Calculated properties

r2SCAN predicts that ZnCo2Cr (Fm-3m) has a cell volume per atom of 11.3 Å3/atom.

PET-MAD-S 1.6+D3(BJ) (machine-learned potential) gives half-Heusler PtTiGe (+2% strain applied along the [111] axis) a cell volume per atom of 17.4 Å3/atom.

optB88-vdW predicts that ZnGaInO4 (R3m) (-4.5% strain applied along the [11-20] axis) has a cell volume per atom of 12.0 Å3/atom.

EAM (force field) predicts that Pd2Ta5 (I4/mmm) (+2.4% isotropic strain within the (001) plane) has a cell volume per atom of 17.7 Å3/atom.

r2SCAN+D3(BJ) predicts that hexagonal Sb2Te (+0.8% strain applied along the [1-100] axis) has a cell volume per atom of 31.8 Å3/atom.

TM gives WV4Ti (F-43m) (-1% isotropic strain within the (001) plane) a cell volume per atom of 14.2 Å3/atom.

BEEF-vdW predicts that ZnHg3Te4 (Amm2) has a cell volume per atom of 36.2 Å3/atom.

Measurements on SnCo2Sc (Fm-3m) at ambient pressure find a volume of 14.81 Å³/atom (diffraction). PET-OMat-S (machine-learned potential) gives Heusler SnCo2Sc (under an applied pressure of 20 GPa) a cell volume per atom of 13.4 Å3/atom.

As measured, unstrained ZnSe (F-43m) has a volume of 22.55 Å³/atom (diffraction). r2SCAN gives ZnSe (R3m) (+2% isotropic strain within the (0001) plane) a cell volume per atom of 23.4 Å3/atom.

r2SCAN+D4 gives BaPO3 (R3m) a cell volume per atom of 24.9 Å3/atom.

PBEsol predicts that CuPd2Zr (I4/mmm) has a cell volume per atom of 15.2 Å3/atom.

HSE06 predicts that Li3Zn (P63/mmc) has a cell volume per atom of 17.0 Å3/atom.

HSE06 gives BiTl3Se4 (I4/mmm) a cell volume per atom of 28.4 Å3/atom.

HSE06 predicts that ordered Si0.5Ge0.5 (P-6m2) (-0.5% isotropic strain within the (0001) plane) has a cell volume per atom of 21.1 Å3/atom.

SevenNet-0 (machine-learned potential) gives NiFe2Mn2 (I4mm) a cell volume per atom of 10.9 Å3/atom.

WC gives Cu4PtLa (F-43m) a cell volume per atom of 15.0 Å3/atom.

vdW-DF3-opt1 predicts that ZnAg2Pd2 (I4/mmm) has a cell volume per atom of 15.2 Å3/atom.

In the lab, unstrained HgF2 (Fm-3m) shows a volume of 14.17 Å³/atom (diffraction). HSE06 predicts that HgF2 (Pnma) (+1% strain applied along the [100] axis) has a cell volume per atom of 13.9 Å3/atom.

HSE06 predicts that ordered Cd0.6Zn0.4S0.2Te0.8 (Cm) (-1.2% isotropic strain within the (010) plane) has a cell volume per atom of 30.1 Å3/atom.

AM05 predicts that Mo3CrZrTa (R3m) has a cell volume per atom of 16.3 Å3/atom.

LDA predicts that Pt2LaAs2 (I4/mmm) has a cell volume per atom of 19.5 Å3/atom.

HSE06 predicts that AuZr2P (Amm2) has a cell volume per atom of 18.7 Å3/atom.

r2SCAN gives Al2Sr3As4 (C2/c) a cell volume per atom of 27.0 Å3/atom.

SevenNet-l3i5 (machine-learned potential) gives ReB2 (P63/mmc) a cell volume per atom of 9.0 Å3/atom.